[GW (G0W0@PBE)] RbMgAuSe2 in Cmme, lattice parameters set to RbMgAuTe2 values: theoretical band gap = 2.95 eV
[M06-SX] KZnSb in P6_3/mmc: theoretical band gap = 1.30 eV
[r²SCAN] CuCd2GaSe4 in I-4: theoretical band gap = 0.50 eV
[PBEsol] Be2Al2Si2P5N in P1, -1.2% axial strain in the [100] direction: theoretical band gap = 0.75 eV
[optB88-vdW] HfZrPt2Se4Te4 in C2/m: theoretical band gap = 0.00 eV
[r²SCAN] TiSi2C3 in P3m1, at 5 gigapascals: theoretical band gap = 1.48 eV
[HSE06] Sc3Pt2Mg in P4/mmm: theoretical band gap = 0.00 eV
[LDA (VWN)] IrRuGe4 in P4/mmm: theoretical band gap = 0.00 eV
[r²SCAN] TaNO in C2/m, +1.2% biaxial strain in the (100) plane: theoretical band gap = 2.49 eV [measured: unstrained TaNO (C2/m): optical gap 2.15 eV (roughly, at an unstated temperature)]
[r²SCAN] TaCrC in P3m1: theoretical band gap = 0.00 eV
[HSE12s] SnSiC in P-3m1 (remark: doubtful): theoretical band gap = 0.26 eV
[optB88-vdW] ZnSn3O4 in Pmm2: theoretical band gap = 0.48 eV
[HSE06] InAlP2 in Pmm2: theoretical band gap = 2.19 eV [measured: Al0.5In0.5P (alloy, F-43m): smallest direct gap 2.69 eV (film, 5 K)]
[HSE06] W2RuAl3 in P6_3/mmc: theoretical band gap = 0.00 eV
[evGW@r2SCAN] Mg2Cd2S3Se in P3m1: theoretical band gap = 3.05 eV
[LDA] La3RhAl3Sn2 in P-62m: theoretical band gap = 0.00 eV